According to r²SCAN+rVV10, CdCr2Te4 (space group R-3m) has a density of 6.69 g/cm³, an energy above competing phases of 91 meV/atom, a cohesive energy of 3.07 eV/atom and a states at Fermi level of 0.17 per eV per atom.
In the lab, BeO (P63mc) shows a formation enthalpy of -608 kJ/mol, or -3.15 eV/atom (298 K). According to DFT-r2SCAN, BeO (space group Pbam) has a formation energy of -2.96 eV/atom.
At the r²SCANh level, Ba3F4Te (space group P4/mmm) shows a theoretical least direct gap of 3.34 eV and a density of 5.29 g/cm³.
According to DFT-PBE, Ni(OH)Cl (space group R3m) has a formation energy of -0.78 eV/atom.
When NiO6Sr2W (I4/m) is measured, the band gap is 3.3 eV (powder, UV-vis diffuse reflectance). According to PBEsol+DMFT at 600 K, paramagnetic, tetragonal NiO6Sr2W has a largest instantaneous local moment along one axis by DMFT of 1.90 μB, a paramagnet's largest lasting local moment along one axis by DMFT of 1.9 μB and a gap of the paramagnet by DMFT of 2.9 eV.
At the r²SCAN+D3 level, H2RhTi2 (space group I4/mmm) shows a largest atomic moment of 0.15 μB, a magnetisation of 0.14 T, a size of the spin polarisation at Fermi level of 22 % and a lead of parallel spins over the best other order of 2.6 meV per magnetic atom.
At the DFT-r2SCAN level, CsPPbS4 (space group Pnma) shows a formation energy of -0.85 eV/atom.
At the DFT-PBE level, B2BaIr5Ta (space group I4/mmm) shows a theoretical band gap of 0.00 eV.
At the LDA against the same structure level, F2IKPb (space group I4mm) (compare: structure) shows an energy in LDA above the lower structure in its try's report of 4 meV per atom.
According to DFT-r2SCAN, O6V5 (space group C2/m) has a net magnetic moment of 0.00 μB/atom.
According to r²SCAN+U, with Eu²⁺ and U = 5 eV, EuSi(PO4)2 (space group R-3) has a position of the lowest empty 4f level by r2SCAN+U of 12.9 eV and a position of the highest filled 4f level by r2SCAN+U of 2.0 eV.
At the r²SCAN+rVV10 level, F6HgSi (space group R-3) shows a net magnetic moment of 0.00 μB/atom.
According to DFT-r2SCAN, F2InO2Tl (space group Fdd2) has a formation energy of -1.84 eV/atom.
According to r²SCAN+D3, Mg(OH)2·H2O (space group P21) has a density of 2.10 g/cm³ and an energy above competing phases of 31 meV/atom.
According to r²SCAN+rVV10, Br6Cs3I3Sb2 (space group P3m1) has a density of 4.50 g/cm³, an energy above competing phases of 6 meV/atom and a cohesive energy of 2.75 eV/atom.
According to DFT-r2SCAN, BC2NaO6 (space group C2) has a volume of 11.6 Å³/atom.
According to HSEsol, Ba2SrAg3P3 (space group P-62m) has a theoretical band gap of 0.33 eV.
At the DFT-HSE06 level, TlV2O4(IO3)3 (space group Ima2) shows a theoretical least direct gap of 2.66 eV and a theoretical band gap with spin-orbit coupling of 2.66 eV.
At the DFT-r2SCAN level, stannite-type Cu2HgSe4Sn shows a shear modulus of 22 GPa and a Young's modulus of 58 GPa.
According to DD-RSH-CAM with spin-orbit coupling, Cl2Pb (space group P-62m) has a theoretical excess of the least direct gap over the band gap by DD-RSH-CAM of 0.00 eV.
According to r²SCAN+rVV10, KGe2Te2 (space group P-3m1) has a formation energy of -0.22 eV/atom.
At the r²SCAN+rVV10 level, Cu2LaO4Tl (space group P4/mmm) shows a largest atomic moment of 0.47 μB, a magnetisation of 0.00 T and a lead of parallel spins over the best other order of -38 meV per magnetic atom.
According to DFT-r2SCAN, BaH6MnRu (space group Fdd2) has a density of 4.61 g/cm³, an energy above competing phases of 20 meV/atom and a cohesive energy of 3.19 eV/atom.
According to r²SCAN+rVV10, Cl5FeK2 (space group C2/c) has a largest atomic moment of 3.73 μB, a magnetisation of 0.00 T and a lead of parallel spins over the best other order of -2 meV per magnetic atom.